| Crystal | Space group | Case | Functional | Remark | Volume per atom [Å^3/atom] | measured |
|---|---|---|---|---|---|---|
| SrScS2 | Imma | C2/m site ordering | r2SCAN | - | 22 | - |
| LiAlSiGeO6 | P2 | - | PBEsol | - | 14 | - |
| Be2IrZnO6 | R-3 | - | PBEsol | doubtful | 9 | - |
| Cs3SbBr6 | Fm-3m | - | PET-OMat-S (machine-learned potential) | - | 48 | - |
| Sr3Ga2As4 | C2/c | (100)-plane biaxial strain: +1.6% | HSE06 | - | 28 | - |
| SrLaCu2Sn12 | I4/mmm | - | PBEsol | - | 27 | - |
| Al6Te2S | C2/m | - | PET-OMat-S (machine-learned potential) | - | 22 | - |
| Pb4H8N2S2 | C2/c | - | r2SCAN+rVV10+SOC | - | 16 | - |
| TiIr2Al | Fm-3m | - | r2SCAN | - | 14 | - |
| cubic potassium cadmium fluoride | - | - | r2SCAN | - | 17 | KCdF3 (Pnma): volume = 16.13 Å³/atom (diffraction) |
| Y8ON | C2 | (010)-plane biaxial strain: +3% | PBEsol | - | 28 | - |
| RbCuGe2 | P42/mmc | - | MACE-MPA-0 (machine-learned potential) | - | 44 | - |
| TaNb6 | I4/mmm | (001)-plane biaxial strain: +0.8% | HSE06 | - | 18 | - |
| Ca3MgB16 | Pm | - | SevenNet-l3i5 (machine-learned potential) | - | 10 | - |
| NbFeIr2 | P4/mmm | - | r2SCAN | doubtful | 15 | - |
| Ge2Ga2S5 | P-3m1 | (0001)-plane biaxial strain: -3.6% | rev-vdW-DF2 | - | 18 | - |